{"compound": "Hg3SeTe2", "space_group": "I-4m2", "system": "at 6 GPa", "method": "Stillinger-Weber (force field)", "average volume per atom [Å³ per atom]": 28.3}
{"compound": "cinnabar-type HgSe", "system": "P = 0.5 GPa", "method": "r2SCAN+D3(BJ)", "average volume per atom [Å³ per atom]": 25.9, "experiment": "HgSe (F-43m) at ambient pressure: volume = 28.15 Å³/atom (diffraction)"}
{"compound": "F1 Na1 O2 Se1", "space_group": "P21/m", "method": "M06-SX", "calculated E_gap [eV]": 5.73}
{"compound": "Fe6 Ge1 Ru1", "space_group": "P4/mmm", "method": "GGA-PBEsol", "E_form [eV per atom]": 0.00}
{"compound": "Ca2 Nb1 O6 Sc1", "space_group": "Fm-3m", "system": "cell parameters taken from Sr2ScNbO6", "method": "DD-PBE0", "calculated E_gap [eV]": 4.54}
{"compound": "Li1 O6 Ti3", "space_group": "Cm", "method": "r²SCAN", "calculated E_gap [eV]": 0.00}
{"compound": "O1 Sr1 Te1 Zn1", "space_group": "P63mc", "method": "r²SCAN", "average volume per atom [Å³ per atom]": 23.6}
{"compound": "Ba1 Cu1 Mg1", "space_group": "P4/nmm", "method": "r2SCAN+rVV10", "mean density of states in a window of roughly ±0.2 eV centred on EF [states/eV per atom]": 0.727}